First-principles data

[r²SCAN+rVV10] CuAlTe2 (space group I-42d): vertical energy gap from the conduction band edge to the next band up = 0.20 eV, minimum splitting between the top two valence bands near the VBM = 0.00 eV, hole effective mass in the lightest direction = 0.53 m_0, highest hole effective mass in any crystal direction = 0.58 m_0, energy separation between the VBM and the opposite-spin valence band edge = 0.00 eV, vertical energy spacing from the valence band edge to the next band below = 0.07 eV
[r²SCAN] 211 MAX phase AlCr2C, (10-10)-oriented surface: E_vac − E_F = 4.45 eV
[r²SCAN] Sn4NiZn3P16O48 (space group P1) (remark: the magnetic order is undecided): magnetic moment per atom = 0.03 μB/atom
[r²SCAN+rVV10] cesium telluride Cs2Te (space group Fm-3m), V_Te[0], Te-rich chemical potentials: E_f = 3.97 eV
[r²SCAN] Sc3AsS (space group Pnma): ρ = 4.20 g/cm3, formation energy ΔE_cp relative to the most competing phases = 11 meV per atom, cohesion energy = 5.07 eV atom⁻¹, Fermi-level density of states = 0.71 per eV per atom
[HSE06] Ba2CaC6O6N6 (space group R-3): calculated band gap E_g = 6.03 eV
[r²SCAN] zirconium titanium nitride ZrTi4N6 (space group C2/m): average volume per atom = 10.6 Å3/atom
[RPBE] thorium aluminum germanide Th4AlGe (space group I422), (110)-oriented surface: adsorption energy of intact N2 (RPBE) = -2.60 eV
[PBE0] Zr8Si7O32As (space group I-4) (remark: the magnetic order is undecided): maximum atomic magnetic moment μ_max = 0.15 Bohr magnetons, magnetisation μ_0M = 0.02 T
[r²SCAN] holmium osmium telluride Ho5Os2Te2 (space group Cmce) (remark: 4f moments left out): magnetic moment per atom = 0.00 μB/atom
[r²SCAN+rVV10] barium strontium tantalum oxide BaSrTa2O7 (space group Immm): average volume per atom = 14.3 Å3/atom [measured: volume 14.35 Å³/atom (diffraction)]
[r²SCAN] CaYScO4 (space group Pnma), (001) surface: surface energy = 1.05 J m⁻²
[LDA] Cu5Au6 (space group Immm): E_form = -0.01 eV atom⁻¹
[r²SCAN] NiAs-type TiS: incompressibility = 146 GPa
[r²SCAN] barium vanadium oxide Ba12V4O19 (space group C2): E_form = -2.87 eV atom⁻¹
[PBEsol] B82-Zr2Al (space group P63/mmc): magnetic moment per atom = 0.00 μB/atom
[r²SCAN] Sr-Ni-Rh compound Sr2NiRh (space group R3m): incompressibility = 26 GPa
[r²SCAN] Ca3In2O6 (space group I4/mmm), (101) surface (remark: the crystal distorts in a learned potential): E_vac − E_CBM (semilocal DFT) = 2.93 eV, ionisation energy I at the semilocal level = 4.50 eV
[r²SCAN] niobium nickel silicide Nb3Ni2Si (space group Fd-3m), (110)-oriented surface (remark: on the Ni side of (110), next to Nb, at a higher saddle than the lowest, with the bond at 1.16 Å): E_TS(H2O dissociation, r²SCAN) = -0.954 eV
[r²SCAN] Hf-Pd-In compound Hf2Pd2In (space group P4/mbm): E_form = -0.68 eV atom⁻¹
[r²SCAN] rhodium germanide Rh3Ge4 (space group Pnma), (011)-oriented surface: surface energy = 1.16 J m⁻²
[r²SCAN] strontium ruthenium phosphide Sr5Ru19P12 (space group P-62m): ρ = 8.19 g/cm3, formation energy ΔE_cp relative to the most competing phases = 107 meV per atom, cohesion energy = 5.40 eV atom⁻¹, Fermi-level density of states = 0.71 per eV per atom
[r²SCAN+rVV10] α-P4S4 (space group C2/c): ρ = 2.26 g/cm3, formation energy ΔE_cp relative to the most competing phases = 24 meV per atom, cohesion energy = 3.47 eV atom⁻¹ [measured: density 2.22 g/cm³ (α, 290 K, monoclinic)]
[r²SCAN+U] barium gadolinium molybdenum oxide Ba2GdMoO6 (space group C2/m): shear modulus μ = 65 GPa, elastic modulus (E) = 168 GPa